Calculated properties

- Ba3La4O9 (Cc): HSE06 calculated least direct gap 5.15 eV, density 6.54 g/cm³, energy above competing phases 50 meV/atom
- cubic zirconium dioxide (#225): HSE06 calculated least direct gap 5.38 eV, calculated band gap with spin-orbit coupling 4.98 eV [measured: band gap 5.8 eV (cubic fluorite, indirect); ZrO2 (monoclinic, P21/c): smallest direct gap 5.3 eV (electron energy loss spectroscopy)]
- orthorhombic Al₄SiC₄ (#62): HSE06 calculated least direct gap 2.06 eV [measured: Al4SiC4 (hexagonal wurtzite-type Al4SiC4, P63mc): smallest direct gap 3.2 eV (phase modulated spectroscopic ellipsometry)]
- rhombohedral InSbTe₃ (#160): HSE06+D3 calculated least direct gap 0.72 eV, calculated band gap with spin-orbit coupling 0.00 eV, density 6.88 g/cm³, energy above competing phases 7 meV/atom
- Kurrol's salt (NaPO3) (P21/c): HSE06 calculated least direct gap 7.15 eV
- monoclinic Cs₂SHI (#11): HSE06 calculated least direct gap 4.54 eV, calculated band gap with spin-orbit coupling 4.48 eV
- BeGeP2 (I-42d): HSE06 calculated least direct gap 1.93 eV
- Sm3BiO6 (Ia-3): HSE06 (remark: 4f levels left out) calculated least direct gap 3.51 eV, calculated band gap with spin-orbit coupling 3.29 eV
- wolframite nickel(II) tungstate: HSE06 calculated least direct gap 4.06 eV, calculated band gap with spin-orbit coupling 3.93 eV [measured: optical gap 3.0 eV (from a Tauc plot that assumes an indirect gap, at room temperature, by optical absorption, on a platelet of compacted powder); NiWO4 (P2/c): smallest direct gap 3.0 eV (nanostructure, UV-Vis-NIR absorbance)]
- Cu4ZrS4 (I-42m): HSE06 calculated least direct gap 3.00 eV, calculated band gap with spin-orbit coupling 2.87 eV, density 4.62 g/cm³, energy above competing phases 36 meV/atom
- monoclinic HgAg₂SiSeS₃ (#8): HSE06 calculated least direct gap 1.58 eV, calculated band gap with spin-orbit coupling 1.40 eV
- AgHg2InTe4 (I-42m): HSE06 calculated least direct gap 0.48 eV
- Hg2CdTe3 (Cc): r2SCANh calculated least direct gap 0.49 eV, density 7.07 g/cm³, energy above competing phases 4 meV/atom
- GaRuO4 (P2/c): r2SCAN calculated least direct gap 0.78 eV
- monoclinic InBiS₂ (#11): r2SCANh calculated least direct gap 0.45 eV, density 6.02 g/cm³, energy above competing phases 21 meV/atom
- orthorhombic Gd₂SrO₄ (#62): HSE06 calculated least direct gap 5.07 eV, calculated band gap with spin-orbit coupling 5.03 eV
- orthorhombic europium(II) metaborate (#60): HSE06 calculated least direct gap 2.47 eV, density 4.50 g/cm³, energy above competing phases -8 meV/atom [measured: density 4.61 g/cm³]
- chalcopyrite ZGP (#122): r2SCAN+rVV10 calculated least direct gap 1.56 eV [measured: smallest direct gap 2.37 eV (chalcopyrite, 300 K, A transition, pseudodirect material)]
- holmium stannate pyrochlore: HSE06 (remark: 4f levels left out) calculated least direct gap 4.53 eV, calculated band gap with spin-orbit coupling 4.52 eV
- Cd3BeTe4 (I-42m): HSE06 calculated least direct gap 2.04 eV, calculated band gap with spin-orbit coupling 1.74 eV
- triclinic CdAg₂SiTe₂Se₂ (#1): r2SCAN+rVV10 calculated least direct gap 1.38 eV
- wurtzite CdTe (P63mc): HSE06 calculated least direct gap 1.61 eV [measured: CdTe (wurtzite, P63mc): band gap 1.53 eV (nanostructure, micro-photoluminescence)]
- monoclinic rubidium carbodiimide (#12): HSE06 calculated least direct gap 4.32 eV, calculated band gap with spin-orbit coupling 4.30 eV
- orthorhombic PtAgAsS₂ (#36): HSE06 calculated least direct gap 1.12 eV
- HfGeO4 (I41/a): HSE06 calculated least direct gap 6.31 eV
- orthorhombic IrRa₂O₅ (#62): HSE06 calculated least direct gap 1.99 eV
- orthorhombic lanthanum dititanate (#36): HSE06 calculated least direct gap 4.61 eV, calculated band gap with spin-orbit coupling 4.44 eV [measured: La2Ti2O7 (monoclinic perovskite, P21): band gap 3.8 eV]
- monoclinic CdTeI (#12): HSE06+D3 calculated least direct gap 1.99 eV, calculated band gap with spin-orbit coupling 1.71 eV, density 5.82 g/cm³, energy above competing phases 40 meV/atom
- orthorhombic Zn₂BaAs₂: HSE06 calculated least direct gap 0.72 eV
- orthorhombic perovskite strontium plumbate: HSE06 calculated least direct gap 1.41 eV, density 7.82 g/cm³, energy above competing phases -8 meV/atom [measured: band gap 1.76 eV (optical), density 7.79 g/cm³ (orthorhombic distorted perovskite)]
- alpha-CsReO4 (I41/amd): r2SCAN calculated least direct gap 4.82 eV
- hexagonal BeNaSb (#194): r2SCANh calculated least direct gap 2.36 eV, calculated band gap with spin-orbit coupling 1.43 eV, density 3.69 g/cm³, energy above competing phases -8 meV/atom [measured: density 3.71 g/cm³ (Ni2In type, directly measured density)]